Computed values

[DFT (r2SCAN)] monoclinic scandium zirconium oxide (Sc3ZrO) in Cm: volume = 19 Å³ per atom
[r2SCAN+U] trigonal hafnium vanadium bromide (HfVBr6) in P-31m: volume = 33 Å³ per atom
[DFT (r2SCAN)] MnZnSb in P21/m: volume = 19 Å³ per atom
[hybrid DFT (HSE06)] alpha-Bi2Mo3O12: volume = 15 Å³ per atom [lab value: volume = 14.13 Å³/atom (296 K, diffraction)]
[r2SCAN+U] huntite-type B4Fe3NdO12: volume = 10 Å³ per atom [lab value: volume = 10.07 Å³/atom (diffraction)]
[hybrid DFT (HSE06)] chalcopyrite As2GeMg: volume = 25 Å³ per atom
[DFT (r2SCAN)] trigonal aluminum vanadium oxide (AlVO4) in P3121: volume = 16 Å³ per atom
[DFT (r2SCAN)] hexagonal Ti-Nb-Mn compound Ti3NbMn3 in P-6m2: volume = 15 Å³ per atom
[DFT (r2SCAN)] rhombohedral cerium thorium nitride (CeThN2) in R-3m: volume = 17 Å³ per atom
[DFT (r2SCAN)] rhombohedral ordered Ba0.2Sr0.8 in R-3m: volume = 59 Å³ per atom
[r2SCAN+rVV10] hexagonal Ho-In-Bi compound Ho10In3Bi3 in P-62m: volume = 28 Å³ per atom
[DFT (r2SCAN)] Ba3TiTa4O15 in Pc: volume = 14 Å³ per atom
[r2SCAN+rVV10] rhombohedral GeSb2Te4 in R3m: volume = 31 Å³ per atom
[DFT (r2SCAN)] rhombohedral indium titanium nitride (In2Ti5N3) in R-3m: volume = 13 Å³ per atom
[rev-vdW-DF2] trigonal S2Te4Zr3 in P3m1: volume = 28 Å³ per atom
[r2SCANh] monoclinic ordered CdSnAs1.5P0.5 in C2: volume = 27 Å³ per atom
[DFT (r2SCAN)] cubic holmium gallium sulfide (Ho4GaS3) in Pm-3m: volume = 22 Å³ per atom
[DFT (r2SCAN)] orthorhombic Mn-Pt compound MnPt5 in Cmmm: volume = 15 Å³ per atom
[r2SCAN+rVV10] rhombohedral Na-Sn compound Na5Sn2 in R-3m: volume = 26 Å³ per atom
[r2SCANh] zircon LuO4V: volume = 13 Å³ per atom [lab value: volume = 12.80 Å³/atom (298 K, diffraction)]
[DFT (r2SCAN)] hexagonal niobium sulfide (NbS) in P-6m2: volume = 16 Å³ per atom [lab value: volume = 15.55 Å³/atom (diffraction)]
[HSE06+D3] rhombohedral HKSe in R3m: volume = 24 Å³ per atom
[DFT (r2SCAN)] orthorhombic Ge2O6Zr in Pbcn: volume = 10 Å³ per atom
[hybrid DFT (HSE06)] tetragonal NdOSbZn in P4/nmm: volume = 21 Å³ per atom